Computed values

formula & space group & experiment & theory & result \\
\hline
B2 MgAg & Pm-3m & C11 = 85.35 GPa (beta', single crystal, 200 K), C12 = 56.4 GPa (at 300 K, by ultrasonic pulse-echo, on a single crystal) & rev-vdW-DF2 & isotropic shear modulus 29.1 GPa; aggregate Young's modulus 76.4 GPa; ν$_{iso}$ 0.313; C$_{11}$ 85.5 GPa; C$_{12}$ 59.6 GPa; C$_{13}$ 59.6 GPa \\
BiTeCl & P63mc & band gap = 0.77 eV (an absorption edge that doping may raise slightly, at 5 K, by infrared transmission, on thin flakes) & PBE0 & theoretical minimum direct band gap 2.80 eV \\